Simulation summary

compound & symmetry & case & experimental value & functional & result \\
\hline
tetragonal Bi4O12Sn3 & I4/mmm, tetragonal & using the Bi4Ti3O12 cell parameters & - & HSE06+D3(BJ) & computed smallest valence-to-conduction band gap at the same k-point 3.456 eV \\
monoclinic MgO2Zn & C2/m, monoclinic & +3% (001) biaxial strain & MgO2Zn (alloy, P63mc): band gap = 4.5 eV (film) & MS1 & computed smallest valence-to-conduction band gap at the same k-point 2.242 eV \\
MgZn6S6Se & R3m & +2% biaxial strain in the (0001) plane & - & GGA-PBEsol & computed smallest valence-to-conduction band gap at the same k-point 1.548 eV \\
tetragonal CsNa2SbSe4 & I-42m, tetragonal & uniaxial [100] strain of -0.8% & - & mBEEF & computed smallest valence-to-conduction band gap at the same k-point 2.271 eV \\
Mg6TiS8 & Fm-3m & - & - & HSE06 hybrid DFT & computed smallest valence-to-conduction band gap at the same k-point 2.446 eV; median optical excitation energy 7.391 eV \\
monoclinic Ga4Nb3O16Ta & C2, monoclinic & uniaxial [001] strain of -3.6% & - & evGW0@r2SCAN & computed smallest valence-to-conduction band gap at the same k-point 5.223 eV \\
triclinic C5H16N2O10P2 & P-1, triclinic & at 2 GPa & - & DD-PBE0 & computed smallest valence-to-conduction band gap at the same k-point 7.457 eV \\
monoclinic C4H7BrINS2 & Cc, monoclinic & uniaxial [100] strain of -1.5% & - & DFT-LDA & computed smallest valence-to-conduction band gap at the same k-point 2.380 eV \\
tetragonal AlHg2LiSe4 & I-4, tetragonal & - & - & TPSSh & computed smallest valence-to-conduction band gap at the same k-point 1.686 eV \\
monoclinic GaN4Sc3 & C2/m, monoclinic & - & - & HSE06 hybrid DFT & computed smallest valence-to-conduction band gap at the same k-point 2.377 eV \\
monoclinic S4TeTl2 & C2/m, monoclinic & - & - & DFT-LDA & computed smallest valence-to-conduction band gap at the same k-point 0.835 eV \\
cubic GeSc2Te4 & Fd-3m, cubic & - & - & PBE0 & computed smallest valence-to-conduction band gap at the same k-point 1.531 eV \\
bcc argon & - & - & Ar (fcc, Fm-3m): band gap = 14.2 eV & evGW0@r2SCAN & computed smallest valence-to-conduction band gap at the same k-point 14.21 eV \\
hexagonal As2Ba3N & P-62m, hexagonal & - & - & B3PW91 & computed smallest valence-to-conduction band gap at the same k-point 1.378 eV \\
Sr2Bi2O2S3 & C2/m & - & - & GGA-PBEsol & computed smallest valence-to-conduction band gap at the same k-point 1.472 eV \\
monoclinic HgPb5Se6 & C2/m, monoclinic & - & - & SCAN0 & computed smallest valence-to-conduction band gap at the same k-point 2.082 eV \\